DFT results

Calculations on YAg3Al2 (P6/mmm) with the learned potential PET-MAD, at its own relaxed structure and not DFT's yield an equilibrium volume predicted by a machine-learned interatomic potential of 19.28 Å3/atom, an E$_{f}$ (MLIP energies, MLIP-relaxed geometries) of -0.251 eV per atom and a ΔE$_{MLIP}$ vs. competing phases (all phases MLIP-relaxed) of 85 meV per atom.
Calculations on monoclinic HgCd$_{2}$Br$_{6}$ (C2/m) with r2SCAN+rVV10 yield a V/N of 29.0 Å3/atom.
Calculations on monoclinic IrP$_{2}$ (iridium diphosphide) (P2$_{1}$/c) with r²SCAN yield a V/N of 15.3 Å3/atom.
With r²SCAN, we obtain for orthorhombic Zr$_{3}$Tc$_{2}$Ge$_{3}$ (Cmcm) a current spin polarization P (majority minus minority) of 0.0 %, a minimum plasma frequency over all directions of 1.71 eV, a largest principal value of the plasma frequency tensor of 1.90 eV, a resistivity × mean free path (ρλ) of 37.6 10⁻¹⁶ Ω m², a best-axis resistivity scaling figure of merit ρ$_{0}$ × λ of 34.3 10⁻¹⁶ Ω m² and a ρ × λ (worst-case axis) of 42.0 10⁻¹⁶ Ω m².
Calculations on tetragonal ThRu$_{2}$P$_{2}$ (I4/mmm) with anisotropic Eliashberg theory in PBEsol yield an anisotropic Eliashberg T$_{c}$ of 0.6 K.
Calculations on tetragonal CeIrPt$_{4}$Si (P4/mmm) with r²SCAN yield a ΔE$_{f}$ of -0.83 eV per atom.
With r²SCAN, we obtain for NaTl2ScBr6 (Fm-3m) a magnetization M of 0.00 Bohr magnetons per atom.
Calculations on TiNbCN (R3m) with r²SCAN yield a V/N of 10.4 Å3/atom.
With r²SCAN, we obtain for SrNdInO4 (Cmc21) (remark: 4f levels left out) a calculated electronic band gap of 3.16 eV.
Calculations on ZnInGa2Sn (I4mm) with r²SCAN yield a ΔE$_{f}$ of 0.10 eV per atom.
With r²SCAN, we obtain for 2H-silicon carbide a maximum thickness-extensional electromechanical coupling k_t² of 0.2 %, a maximum longitudinal piezoelectric strain coefficient of 0.6 pC/N, a largest e$_{33}$ over all crystal orientations of 0.33 C m⁻², a maximum e$_{31}$,f of 0.16 C m⁻², a maximum longitudinal piezoelectric voltage coefficient of 6.4 mV m/N and a maximum piezoelectric energy-harvesting FOM (e$_{31}$,f)²/(ε_0ε_r) of 0.3 GPa.
Experiment gives SbAsO3 (P21/c) a volume of 16.33 Å³/atom (diffraction). With HSE06+D3, we obtain for monoclinic SbAsO$_{3}$ (Pc) a V/N of 16.0 Å3/atom.